compound & symmetry & system & experimental value & theory & atomic volume [A^3/atom] \\
\hline
hcp Au & - & -1% uniaxial strain along [11-20] & unstrained Au (P63/mmc): volume = 17.77 Å³/atom (diffraction) & OFR2 & 17.2 \\
LaNiAl$_2$ & Cmcm & - & - & LDA & 18.8 \\
IrB & P-6m2 & - & - & HSEsol & 10.5 \\
SrAlN & P4/nmm & - & - & HSE06 & 18.7 \\
Ag$_2$ScBO$_4$ & I-4 & - & - & SevenNet-0 (machine-learned potential) & 12.6 \\
CsRbH4N2 & Pm & -3% biaxial strain in the (001) plane & - & r²SCAN & 15.9 \\
Hg4SSeTe2 & I-42m & -1.2% uniaxial strain along [110] & - & Stillinger-Weber (force field) & 29.9 \\
K$_4$Cu$_3$Ag & Pmm2 & - & - & PET-OMAD-S (machine-learned potential) & 31.6 \\
Ni4Ga4SiGe & C2/m & - & - & SevenNet-0 (machine-learned potential) & 13.8 \\
GaAl$_2$BSb$_4$ & Pmm2 & - & - & BEEF-vdW & 27.3 \\
Ba3Cu2Cd2As4 & P-3m1 & - & - & WC & 25.3 \\
In$_2$Si$_2$S$_3$O$_3$ & P1 & -2% uniaxial strain along [001] & - & r²SCAN & 17.1 \\
MgHg$_4$STe$_4$ & I-4m2 & -0.75% biaxial strain in the (001) plane & - & N12 & 32.7 \\
LaTe$_2$ & C2/m & +1.5% uniaxial strain along [100] & unstrained LaTe2 (P4/nmm): volume = 31.74 Å³/atom (diffraction) & r²SCAN & 37.4 \\
ScGaAl$_2$N$_4$ & Pm & at 16 GPa & - & r²SCAN & 10.7 \\
CoPSe & P2$_1$3 & - & - & HSEsol & 13.9 \\
Zn$_8$Te$_7$S & P3m1 & - & - & PET-OMat-S (machine-learned potential) & 28.3 \\
BaIr & R-3m & at 2 GPa & - & r2SCAN+D3(BJ) & 32.4 \\
PtNiCuRu & Pmmm & - & - & HSE06 & 12.7 \\
Cd$_3$HgSe$_4$ & R3m & - & - & PET-MAD-S 1.6 (machine-learned potential) & 29.1 \\
2H-ScCuO$_2$ & - & - & volume = 12.78 Å³/atom (11 K, diffraction) & PBEsol & 12.6 \\
MgSn$_2$Se$_2$Te & P3m1 & - & - & r²SCAN & 27.2 \\
TlCu3O2 & P2 & - & - & r2SCAN+rVV10+SOC & 15.6 \\
Mg$_5$S$_4$Te & I-4m2 & - & - & MACE-MPA-0 (machine-learned potential) & 25.3 \\